First-principles data

orthorhombic HfTiB₂ (Pmc2₁) / PBEsol / formation energy from the elements: -0.8 eV/atom
rhombohedral CaAg₄Bi₂ (R-3m) / PBE / formation energy from the elements: -0.2 eV/atom
fluorite-type lanthanum dihydride (Fm-3m), relaxed from the fluorite structure / PBE+D4 / formation energy from the elements: -0.7 eV/atom; vs measured: formation enthalpy -208 kJ/mol (roughly)
rhombohedral ReSTe (R3m) / LDA / formation energy from the elements: -0.1 eV/atom
Sn2CdSeTe2 (P21/m) / PET-OMat-S (machine-learned potential) / formation energy from the elements: -0.3 eV/atom
tetragonal HfMoS₄ (P-4m2) / PET-OMat-S (machine-learned potential) / formation energy from the elements: -0.7 eV/atom
tetragonal Cd₃STe₂ (I4/mmm) / PBEsol / formation energy from the elements: -0.3 eV/atom
orthorhombic Cd₇HgSe₆Te₂ (Amm2) / PBE+D3 / formation energy from the elements: -0.5 eV/atom
Ge3Sn3N8 (R-3m) / SevenNet-l3i5 (machine-learned potential) / formation energy from the elements: 0.2 eV/atom
trigonal GaAlN₂ (P3m1), P3m1 chemical order, 33% hetero-pairs / PBE+D3 (remark: doubtful: it includes the strain energy of another functional's geometry) / formation energy from the elements: -1.0 eV/atom
rock-salt ZrC (Fm-3m) / PBEsol / formation energy from the elements: -0.9 eV/atom; vs measured: formation enthalpy -181.7 kJ/mol (B1, 298 K)
orthorhombic Rb₂Ni₃S₄ (Fmmm) / AM05 (remark: doubtful: it includes the strain energy of another functional's geometry) / formation energy from the elements: -0.7 eV/atom